Calculations on ordered SrHf0.5Ti0.5O3 in Amm2, orthorhombic ([001], [100] shear strain component = +3%) with r2SCAN meta-GGA yield a mean distance to the nearest neighbour of 2.089 Å, a shortest distance from Hf to its first shell of neighbours of 2.010 Å and a longest distance from Hf to its first shell of neighbours of 2.083 Å.
With DFT-LDA, we obtain for a sheet of TaTeSe (remark: doubtful: it includes the strain energy of another functional's geometry) a formation energy of -0.50 eV per atom.
With PET-OMat-S (machine-learned potential), we obtain for InGaAlSb3 in Pmm2, orthorhombic an elastic Debye temperature of 224.0 K.
With PBE+D2, we obtain for CoCl2 in C2/m, monoclinic (remark: not the ground state) a largest spin moment on one atom of 2.427 μB. In the lab, CoCl2 (rhombohedral, R-3m) shows an ordered moment of 3.1 μB (for Co, neutron diffraction).
Calculations on CoNi2Al3 in P4/mmm (+1% biaxial strain in the (001) plane) with DFT (PBEsol) yield a density of states within about 0.4 eV of the Fermi level of 0.486 states/eV per atom, a spin polarisation near the Fermi level of 6.13 %, a largest spin moment on one atom of 0.390 μB, an energy relative to the unstrained cell of 1.479 meV/atom and a mean in-plane stress, positive in tension of 2.282 GPa.
Calculations on Ge2SiN4 in Cc with PET-MAD-S 1.6 (machine-learned potential) yield a volume of 10.6 Å³ per atom.
With r2SCAN meta-GGA, we obtain for Sn3Si5C4Ge4 in P3m1 (at 7.5 GPa) a density of states within about 0.4 eV of the Fermi level of 0.139 states/eV per atom.
With DFT (PBEsol), we obtain for WMoRuO9 in P4mm, tetragonal (under biaxial strain of -1% in the (110) plane) an energy relative to the unstrained cell of 3.780 meV/atom and a mean in-plane stress, positive in tension of -4.307 GPa.
With HSE06@PBE, we obtain for Pb2HfZrO6 in P4/mmm (at 2 GPa) a calculated smallest direct gap of 3.511 eV.
Calculations on GeBi2S2Te2 in I-4m2, tetragonal with DFT (PBEsol) yield a formation energy of -0.09 eV per atom.
Calculations on Ca2TiNbO6 in P4/mmm with SevenNet-l3i5 (machine-learned potential) (remark: without LO-TO splitting) yield a highest zone-center phonon of 639 cm⁻¹.
Calculations on KCrMnO4 in Pnma, orthorhombic with PBE+U yield a lattice constant a of 9.331 Å, a lattice constant b of 2.970 Å and a lattice constant c of 12.16 Å.
With HSE06@PBE, we obtain for a sheet of ordered Hf0.25Zr0.75Se1.5S0.5 a calculated band gap of 1.26 eV.
Calculations on SrPbCuO3 in Imm2, orthorhombic (at 2.5 GPa) with DFT (PBEsol) yield a density of states within about 0.2 eV of the Fermi level of 0.125 states/eV per atom.
With GW (G0W0@LDA), we obtain for 3C-SiC in F-43m (-2.4% uniaxial strain along [001]) a calculated band gap of 1.94 eV. In experiments on unstrained SiC (cubic, F-43m), the band gap is 2.39 eV (300 K).
With PET-MAD-S 1.6+D3(BJ) (machine-learned potential), we obtain for ordered AlSb0.25As0.75 in P-43m, cubic a volume of 24.1 Å³ per atom.
With DFT (PBE), we obtain for CdHgAsCl in P3m1, trigonal (at 1.5 GPa) a change in volume of -4.641 %.
Calculations on a sheet of CrSiTe3 (+3% in-plane biaxial strain) with DFT (PBE) yield a magnetic moment of 0.60 μB per atom.
Calculations on Sn3Si4C3Ge4 in R3m, rhombohedral with rVV10 yield a formation energy of 0.39 eV per atom.
Calculations on gamma-Si3N4 in Fd-3m, cubic (under biaxial strain of +1.2% in the (001) plane) with PET-OMat-S+D3(BJ) (machine-learned potential) yield an energy relative to the unstrained cell of 4.399 meV/atom and a mean in-plane stress, positive in tension of 6.951 GPa.
With r2SCAN meta-GGA, we obtain for TaNb6N7 in R-3, rhombohedral (at 3 GPa) a lattice constant a of 8.298 Å, a lattice constant c of 7.512 Å, a density of 9.301 g/cm³, a mean distance to the nearest neighbour of 2.137 Å, a shortest distance from Ta to its first shell of neighbours of 2.113 Å and a longest distance from Ta to its first shell of neighbours of 2.113 Å.
With PET-OMat-S (machine-learned potential), we obtain for Sr2CuO3 in Immm (-1.6% biaxial strain in the (001) plane) a volume of 14.6 Å³ per atom. As measured, unstrained Sr2CuO3 (Immm) has a volume of 14.54 Å³/atom (diffraction).
Calculations on Mn3Co3S8 in R-3m, rhombohedral (under biaxial strain of +1.2% in the (0001) plane) with DFT (PBE) yield a strain normal to the (0001) plane of -0.812 %.
With DFT (PBEsol), we obtain for TaW6 in Fmmm, orthorhombic (biaxially strained by +2% in the (010) plane, cell otherwise fixed) a density of states within about 0.2 eV of the Fermi level of 0.402 states/eV per atom.
Calculations on RhCo in Fd-3m, cubic with DFT (PBE) yield a formation energy of 0.07 eV per atom.
Calculations on α-SnSe in Pnma, orthorhombic with DFT-LDA yield an energy relative to the Cmcm structure of -0.92 meV/atom.
With r²SCAN+rVV10, we obtain for Sn2VSiGe4 in Pm, monoclinic (in the unit cell of Sn2PbSiGe4) a density of states within about 0.2 eV of the Fermi level of 0.422 states/eV per atom, a spin polarisation near the Fermi level of 41.68 % and a largest spin moment on one atom of 1.469 μB.
Calculations on TaAlCo6 in P-6m2, hexagonal with MS2 (remark: doubtful: it includes the strain energy of another functional's geometry) yield a formation energy of -0.20 eV per atom.
Calculations on BiCu2Sn in Pmmn, orthorhombic with DFT-LDA yield a calculated band gap of 0.00 eV.
Calculations on ordered In0.6Ga0.4P0.8As0.2 in R3m, rhombohedral (uniaxial strain ∥ [0001]: -1.5%) with SevenNet-0 (machine-learned potential) yield a volume of 24.6 Å³ per atom.
Calculations on Sc2YAlN4 in Cm, monoclinic with PET-OMat-S (machine-learned potential) (remark: without LO-TO splitting) yield a highest zone-center phonon of 630 cm⁻¹.
Calculations on umangite (Cu3Se2) (under biaxial strain of -1% in the (001) plane) with DFT (PBE) yield a volume of 17.7 Å³ per atom. Experimentally, unstrained Cu3Se2 (P-421m) has a volume of 17.56 Å³/atom (diffraction).